{"compound": "orthorhombic FeSc3O6", "space_group": "Pcca", "method": "r²SCAN+U", "net magnetic moment [μB/atom]": 0.00}
{"compound": "Al3B", "space_group": "R-3m", "method": "DFT (r2SCAN)", "formation energy [eV/atom]": 0.02}
{"compound": "monoclinic MgSn24S55", "space_group": "Cm", "method": "a learned potential, on a structure that the potential relaxed and DFT didn't", "volume by a learned potential, on a structure that it relaxed and DFT didn't [Å³ per atom]": 26.05, "formation energy by a learned potential, on a structure that it relaxed and DFT didn't [eV per atom]": -0.449, "energy above rivals by a learned potential, on a structure that it relaxed and DFT didn't [meV per atom]": 64}
{"compound": "orthorhombic ZrReN2", "space_group": "Pnma", "method": "DFT (PBEsol)", "bulk modulus [GPa]": 309}
{"compound": "SrMo2SnAs6", "space_group": "P-3m1", "method": "DFT (r2SCAN)", "formation energy [eV/atom]": -0.17}
{"compound": "rhombohedral Mg7NiMn6O14", "space_group": "R-3", "method": "a learned potential, on a structure that the potential relaxed and DFT didn't", "volume by a learned potential, on a structure that it relaxed and DFT didn't [Å³ per atom]": 9.88, "formation energy by a learned potential, on a structure that it relaxed and DFT didn't [eV per atom]": -2.507, "energy above rivals by a learned potential, on a structure that it relaxed and DFT didn't [meV per atom]": 20}
{"compound": "cubic Cu3WO6", "space_group": "Pa-3", "method": "r²SCAN+U", "volume [Å³/atom]": 11.7, "observed": "volume = 11.75 Å³/atom (diffraction)"}
{"compound": "Fe3VS4", "space_group": "P63mc", "method": "r²SCAN+rVV10", "volume [Å³/atom]": 14.8}